Compound  Symmetry  System  Theory  Remark  Result  experiment
MgMnCl4  R-3m, rhombohedral  -  r2SCAN+U+rVV10  -  theoretical density 2.72 g cm⁻³; signed distance to the hull of all other phases (positive above) 1 meV atom⁻¹  -
CsCd4As3  P4/mmm, tetragonal  -  r2SCAN  -  theoretical density 5.96 g cm⁻³; signed distance to the hull of all other phases (positive above) -14 meV atom⁻¹; cohesion energy 2.06 eV/atom  -
elpasolite K2NaAlH6  -  gap: HSE06, wavelength: 589, thickness: 500  r2SCAN with independent particles and HSE06's gap, where absorption reaches 1 per μm  by direct transitions alone, 1.71 eV above the indirect gap  absorption onset (α = 1 μm⁻¹) 5.21 eV  -
K2AuAs  Cmcm  -  HSE06  -  formation enthalpy -0.56 eV/atom  -
RbSb2O5F  I4_1md, tetragonal  -  diffusion Monte Carlo on cohesion (with LDA's fixed nodes, against r2SCAN+rVV10)  -  diffusion Monte Carlo correction to the cohesive energy -0.04 eV/atom  -
Cs2TlAlH6  Fm-3m, cubic  -  G0W0@r2SCAN, before the exciton  -  computed G0W0 band gap without excitonic effects 2.53 eV  -
Fe2O3  Imma, orthorhombic  -  r2SCAN+U  -  net magnetization 0.50 μB per atom  Fe2O3 (γ, Fd-3m): saturation moment per atom = 0.46 μB (extrapolated to 0 K)
MnPtF6  R-3  -  PBE  -  atomic volume 14.6 Å³ per atom  volume = 13.30 Å³/atom (diffraction)
U4FeSi3  Pm, monoclinic  -  r2SCAN  -  theoretical density 10.72 g cm⁻³; cohesion energy 5.28 eV/atom; D(E_F) 1.41 per eV per atom  -
KMgBe3N3  P-31m, trigonal  -  r2SCAN+rVV10  -  bulk modulus K 108 GPa  -
InBiPo3  R3m, rhombohedral  -  r2SCAN+rVV10  -  atomic volume 35.1 Å³ per atom  -
CuNiF4  P-42_1m, tetragonal  -  a study of an altermagnet's splitting in HSE06 (with r2SCAN's k-mesh correction)  from a coarse k-mesh  average altermagnetic spin splitting (HSE06) 0.035 eV  -